* GaHK [R-3m]: hybrid DFT (HSE06) (remark: doubtful: it includes the strain energy of another functional's geometry) formation energy from the elements -0.2 eV/atom
* AgCdRbTe2 [I-4m2]: DFT (r2SCAN) electron effective mass 0.17 m₀
* Ag6F8Sr [R-3]: RS-DDH calculated E_g (direct) 3.463 eV
* Ba2LaO6Ta [P21/c]: DFT-PBEsol lowest optical phonon frequency at Γ (imaginary shown as negative) 33.65 cm⁻¹, ε_∞ (isotropic average) 4.732, zero-frequency electronic refractive index (directional average) 2.175
* Al9HfNbW [Fmm2]: DFT (r2SCAN) atomic volume 16 Å³ per atom
* AsLaO4 [I41/a]: PET-OMAD-S (machine-learned potential) atomic volume 14 Å³ per atom
* BaCdCO3F2 [P63/m], on the lattice of BaZnCO3F2: HSE03 calculated energy band gap 5.3 eV
* Mg5S4Se [I4/mmm]: DFT-PBEsol atomic volume 18 Å³ per atom
* 1T-PtS2 [P-3m1]: rev-vdW-DF2 atomic volume 19 Å³ per atom; vs lab value: volume 18.26 Å³/atom (diffraction)
* Si5Sn [P3m1]: GFN1-xTB (tight binding) single-crystal elastic constant C44 30.09 GPa, VRH Poisson's ratio 0.301, calculated Vickers hardness (empirical relation) 5.286 GPa, polycrystalline longitudinal sound velocity 6.331 km s⁻¹, transverse sound velocity v_t of the polycrystalline aggregate 3.378 km s⁻¹, θ_D from elastic constants 392.9 K
* CrB-type SiY [Cmcm], (100) plane strained biaxially by +3%, remaining dimensions unchanged: DFT-PBEsol lowest optical phonon frequency at Γ (imaginary shown as negative) 142.3 cm⁻¹
* Ag2F5Sc [Immm]: optPBE-vdW (remark: doubtful) directionally averaged hole effective mass (harmonic mean) 3.042 m₀
* BaIr [P63/mmc]: DFT (LDA) formation energy from the elements -0.2 eV/atom
* NiAs-type AlAs: RPA@r2SCAN E − E_ZB 308.1 meV atom⁻¹
* HfV3 [Fm-3m]: DFT (r2SCAN) density of states within about 0.2 eV of the Fermi energy 1.623 states/eV per atom, mean Fermi velocity ⟨v_F⟩ 3.490 10⁵ m/s, isotropically averaged Drude plasma energy 6.215 eV, ρ_0λ averaged over transport directions 5.179 10⁻¹⁶ Ω m²
* CoGaHfOs [F-43m]: hybrid DFT (HSE06) (remark: without LO-TO splitting) highest Γ-point phonon frequency 228 cm⁻¹
* P2RuSc6 [P-62m]: N12 formation energy from the elements -0.8 eV/atom
* Ge3IrSr [Fmm2]: rev-vdW-DF2 density of states within about 0.4 eV of the Fermi energy 0.371 states/eV per atom
* AsBa3H3Mg3N2 [R3]: hybrid DFT (HSE06) atomic volume 19 Å³ per atom
* AgLi4NBr2 [R-3m], on the lattice of NaLi4NBr2: DFT (r2SCAN) lowest optical phonon frequency at Γ (imaginary shown as negative) 52.15 cm⁻¹
* GaAl2N2As [P21]: DFT-PBEsol zero-frequency electronic refractive index (directional average) 2.838
* Cs2Li2Se4Zr [C222]: DFT-PBEsol ε(0) 9
* CrO2Sb2Te3 [I4/mmm]: DFT-PBEsol formation energy from the elements -0.5 eV/atom
* Co4IrRh5 [Cmmm]: DFT-PBEsol (remark: not the ground state) atomic volume 12 Å³ per atom
* Al7GeSr2 [P-4m2]: DFT-PBEsol density of states within about 0.2 eV of the Fermi energy 0.286 states/eV per atom
* Pt2S2Se4Zr [P3m1]: DFT (LDA) density of states within about 0.2 eV of the Fermi energy 0.160 states/eV per atom
* SeTe2 [R3m]: rev-vdW-DF2 calculated energy band gap 0.4 eV
* Au2S4SiZn [Pmn21]: hybrid DFT (HSE06) calculated E_g (direct) 2.578 eV
* Pb3SeTe2 [P-3m1]: DFT (r2SCAN) B_0 45 GPa
* Cd2MgS3 [I-4m2]: PET-OMAD-S (machine-learned potential) direction-averaged lattice contribution to the thermal conductivity at 300 K 9.033 W/(m K), κ_ph(300 K) perpendicular to the c axis 9.725 W/(m K), average lattice thermal conductivity of the isotopically pure crystal at 300 K 9.285 W/(m K)
* Br6Na2Zr [Fm-3m]: hybrid DFT (HSE06) calculated E_g (direct) 3.623 eV
* AgAlSe2 [P42/m]: DFT-PBEsol formation energy from the elements -0.5 eV/atom